Calculated properties

Formula & Symmetry & Case & Functional & Remark & Result & experimental value \\
\hline
Cs$_{2}$NaScH$_{6}$ & Fm$\bar{3}$m & - & PET-MAD-S 1.6+D3(BJ) (machine-learned potential) & - & isotropic shear modulus μ (Hill approximation) 17.40 GPa; Young's modulus (Voigt–Reuss–Hill average) 40.84 GPa; C$_{11}$ 37.91 GPa; C$_{12}$ 12.34 GPa; C$_{44}$ 21.38 GPa; ν (Hill average) 0.174 & - \\
HfPtSe$_{3}$Te & P3m1 & -0.75% biaxial strain in the (0001) plane & r2SCAN+D3(BJ) & - & V/N 24.8 A^3/atom & - \\
AgZn$_{2}$GaS$_{4}$ & I$\bar{4}$2m & - & PET-OMat-S (machine-learned potential) & without LO-TO splitting & highest phonon wavenumber at q = 0 (without LO–TO splitting) 339 cm^-1 & - \\
Mg$_{3}$Te$_{2}$Cl$_{2}$ & I2$_{1}$3 & - & PBEsol+D3 & - & incompressibility 40 GPa & - \\
Mg$_{2}$Hg$_{2}$ZnS$_{5}$ & R3m & - & PET-OMat-S (machine-learned potential) & - & V/N 24.0 A^3/atom & - \\
MnNi$_{2}$Al$_{3}$ & P4/mmm & - & SOGGA & - & lowest zone-centre optic mode frequency (negative when imaginary) 150.2 cm^-1 & - \\
LiScSSe & P3m1 & - & DD-RSH-CAM & - & calculated smallest direct gap 3.928 eV & - \\
Sr$_{2}$AgAu$_{3}$Al$_{6}$ & P$\bar{6}$m2 & - & MS-PBEl & - & density of states N(E) averaged over approximately E$_{F}$ ± 0.4 eV 0.329 states/eV per atom; excess enthalpy over a mechanical mixture of P6/mmm SrAg$_{2}$Al$_{3}$ and P6/mmm SrAu$_{2}$Al$_{3}$ -1.493 meV atom⁻¹ & - \\
CaRu2O6 & P-31m & - & SevenNet-l3i5 (machine-learned potential) & - & C$_{44}$ 25.37 GPa; ν (Hill average) 0.350; speed of sound (longitudinal, polycrystalline) 5.183 km s⁻¹; shear sound speed (polycrystalline) 2.491 km s⁻¹; Debye temperature from elastic constants 354.3 K & - \\
AgScMnCl$_{6}$ & P312 & - & GGA-PBEsol & - & electron effective mass 1.44 m_0 & - \\
Mg$_{3}$Cu$_{2}$In & P4/mmm & -0.75% biaxial strain in the (001) plane & r²SCAN & doubtful: the k-mesh, or the interpolation on it, may be too coarse; without LO-TO splitting & highest phonon wavenumber at q = 0 (without LO–TO splitting) 264 cm^-1 & - \\
CsBrF2 & Pnnm & - & WC & - & calculated E$_{g}$ 3.44 eV & - \\
La$_{3}$YS$_{6}$ & P3m1 & - & r²SCAN & without LO-TO splitting & highest phonon wavenumber at q = 0 (without LO–TO splitting) 292 cm^-1 & - \\
Ta$_{2}$O$_{5}$ & Pmmn & -3% biaxial strain in the (001) plane, other dimensions held & HSE & - & calculated smallest direct gap 4.758 eV & unstrained Ta2O5 (Amm2): band gap 4.0 eV (powder, diffuse reflectance) \\
Cd2LaZn3 & P6/mmm & - & PET-OMat-S (machine-learned potential) & - & incompressibility 60 GPa & - \\
TiVMoPt & F-43m & - & HSE & - & density of states N(E) averaged over approximately E$_{F}$ ± 0.2 eV 0.828 states/eV per atom; average band velocity magnitude at E$_{F}$ 3.064 10⁵ m/s & - \\